Calculated properties

| crystal | symmetry | system | lab value | method | remark | mean atomic volume [Å3/atom] |
|---|---|---|---|---|---|---|
| Zn3Al2 | I4/mmm | - | - | DFT-r2SCAN | - | 15.1 |
| CdHgZn2S4 | Cm | at 6 GPa | - | DFT (LDA) | - | 20.0 |
| Ta2AlW6Ti3 | Imm2 | - | - | DFT-PBEsol | - | 16.0 |
| SrLaAu2Ga2 | P-3m1 | - | - | BLYP | - | 26.7 |
| WMoRhAg | Pmmm | - | - | DFT-HSE06 | - | 15.1 |
| CdZn4Se4Te | Imm2 | at 1.5 GPa | - | MACE-MPA-0+D3(BJ) (machine-learned potential) | - | 24.4 |
| Mo2RuNi | P4/mmm | - | - | BLYP | - | 14.6 |
| AgAl3As2Se2 | P-4m2 | - | - | DFT-PBEsol | - | 23.5 |
| Na2AcYSe4 | P2/m | - | - | DFT-r2SCAN | - | 28.2 |
| In3BAsSb3 | R3m | - | - | DFT-r2SCAN | - | 29.2 |
| CaPbS2 | R-3m | - | - | DFT-r2SCAN | - | 25.0 |
| GeSiC2 | P-4m2 | - | - | PBEsol+D3(BJ) | - | 11.0 |
| baddeleyite-type NbNO | - | - | volume = 10.65 Å³/atom (diffraction) | SevenNet-0+D3(BJ) (machine-learned potential) | - | 10.9 |
| GaAl4N5 | I-4 | at 5 GPa | - | DFT-r2SCAN | - | 10.4 |
| Bi6WO12 | R-3 | - | - | SevenNet-0 (machine-learned potential) | - | 15.8 |
| SiO2 | Ibam | at 6 GPa | SiO2 (P3221) at ambient pressure: volume = 12.58 Å³/atom (298 K, diffraction) | optB86b-vdW | - | 10.8 |
| Ba2BiNbO6 | R-3 | - | - | MS1 | - | 15.9 |
| β-As2Te3 | - | -3% uniaxial strain along [0001] | unstrained As2Te3 (C2/m): volume = 28.45 Å³/atom (diffraction) | r2SCAN+D3(BJ) | - | 27.5 |
| Mg3Zn4Se7 | R3m | - | - | PET-OMat-S (machine-learned potential) | - | 25.0 |
| BaO2 | Cmcm | - | BaO2 (I4/mmm): volume = 16.33 Å³/atom (diffraction) | DFT-HSE06 | doubtful: it relaxed to a cell whose proportions differ from the given one's by over 8% | 20.8 |
| Ba2CdIn | Fm-3m | - | - | DFT (LDA) | - | 34.5 |
| V2WMo | Fm-3m | at 1.5 GPa | - | HSEsol | - | 13.8 |
| Cd2Mg3ZnSe6 | P1 | - | - | DFT-PBEsol | - | 26.1 |
| Ta3Ru4Al | Cmmm | - | - | SevenNet-0 (machine-learned potential) | - | 15.3 |